1. As2Se3 (space group C2/m), neutral Se vacancy (site 1 of 3), 30-atom cell, As-rich: r2SCAN+D3(BJ) formation enthalpy 1.19 eV
2. BaNCSCl (space group P21/m): DFT-PBEsol volume 22.6 A^3/atom; vs measured: volume = 23.32 Å³/atom (diffraction)
3. ordered Zn0.25Cd0.75O (space group P-43m), neutral Zn-site vacancy, 32-atom cell: DFT-PBE (remark: doubtful: the moment doesn't fit the electron count, so bands are partly filled on this k-mesh) net spin magnetisation per cell 0.905 μ_B, maximum spin magnetic moment on a single atom 0.120 μ_B
4. perovskite potassium magnesium fluoride (space group Pm-3m), neutral K-site vacancy, 35-atom cell: PBE+D3(BJ) net spin magnetisation per cell 1 μ_B, maximum spin magnetic moment on a single atom 0.062 μ_B
5. ScTlS2(11-20) (space group P63/mmc), 9.3 Å film: DFT-PBEsol ionization potential (IP) 4.34 eV
6. anti-rutile dititanium nitride(100), 12.4 Å film: SevenNet-0 (machine-learned potential) E_surf 2.47 J m⁻²
7. AgAl3(010) (space group R-3m), 7.2 Å film: vdW-DF-C09 density of states within about 0.2 eV of the Fermi energy 0.300 states/eV per atom
8. ScGa3O6 (space group R3), neutral Ga vacancy (site 3 of 3), 40-atom cell: DFT-PBE calculated largest gap near EF 2.740 eV, calculated highest occupied to lowest unoccupied eigenvalue gap 0.026 eV